Calculated properties

formula & symmetry & case & experiment & method & result \\
\hline
Pt2Mo & C2/m & spin polarisation off & - & r2SCAN meta-GGA & calculated band gap 0.0 eV \\
Tl2PdAs4Se6S2 & P-1 & - & - & r2SCAN+rVV10 & mean atomic volume 26 A^3/atom \\
HfZrCu & Fmmm & (001) surface & - & r2SCAN meta-GGA & work function 4.1 eV \\
(100) Ti5N2 surface & C2/c & - & - & r2SCAN meta-GGA & work function 3.9 eV \\
Ir3Mg2Sb & P-3m1 & - & - & r2SCAN meta-GGA & total magnetic moment per atom 0.0 μB/atom \\
BaAuTiTaO6 & F-43m & - & - & HSE06 hybrid DFT & calculated lowest direct bandgap 2.76 eV; calculated E_g (with SOC) 1.66 eV; density 8.74 g/cm^3; energy above the lowest-energy combination of other phases 252 meV/atom \\
Ta4N5 & I4/m & - & - & r2SCAN meta-GGA & calculated band gap 0.0 eV \\
Pt3Ba4Ge12Si4P4 & P-43n & - & - & r2SCAN+rVV10 & mean atomic volume 22 A^3/atom \\
Ni4CuO5 & C2/m & - & - & r2SCAN+U & formation enthalpy -1.1 eV atom⁻¹ \\
Th2GeO6 & Ccce & - & - & HSE06 hybrid DFT & calculated band gap 6.2 eV \\
marcasite FeS2 & - & - & highest zone-centre phonon 455 cm⁻¹ (Raman scattering) & HSE06 hybrid DFT & highest Γ-point phonon frequency without LO–TO splitting (HSE06) 499 cm^-1; IR intensity of the strongest mode (HSE06) 131 km/mol per formula unit; volume-normalised total infrared band strength at the HSE06 level 8.00 km/mol per Å³; fraction of the total IR intensity in the strongest line (HSE06) 40 %; ν (strongest IR line, HSE06) 433 cm^-1 \\
AlGaBe6Ag2O10 & P-3m1 & temperature: 300 & - & Boltzmann equation in r2SCAN & r2SCAN BTE lattice thermal conductivity at 300 K, averaged over x, y and z 48.01 W m⁻¹ K⁻¹; lattice thermal conductivity along the least conductive direction at 300 K (r2SCAN) 10.81 W m⁻¹ K⁻¹; r2SCAN anisotropy ratio (max/min) of the lattice thermal conductivity κ_L at 300 K 6.2; mode-averaged phonon linewidth normalized by frequency at 300 K with the r2SCAN meta-GGA 0.6 %; r2SCAN BTE coherent share of κ_lat at 300 K 1.00 % \\